First-principles data

Task: estimate the SevenNet-0 (machine-learned potential) result for half-Heusler ScNiBi (F-43m) (-0.8% biaxial strain in the (001) plane) (remark: without LO-TO splitting).
Answer: ω_max(Γ) 187 1/cm

Experimentally, SiO2 (P41212) has a shear modulus of 39.1 GPa (single crystal, Brillouin scattering), a Young's modulus of 65 GPa (low cristobalite, 296 K), a C11 of 59.4 GPa (Brillouin scattering), a C12 of 3.8 GPa (single crystal, Brillouin scattering), a C13 of -4.4 GPa (Brillouin scattering) and a C33 of 42.4 GPa (single crystal, Brillouin scattering).
Q: What does rigid-ion Morse (force field) give for low cristobalite (SiO2)?
A: The Hill-averaged shear modulus GH is 39.02 GPa, the polycrystalline Young's modulus (Hill) is 66.77 GPa, the elastic tensor component C11 is 61.54 GPa, the elastic tensor component C12 is 8.63 GPa, the elastic tensor component C13 is -4.77 GPa and the elastic tensor component C33 is 40.93 GPa.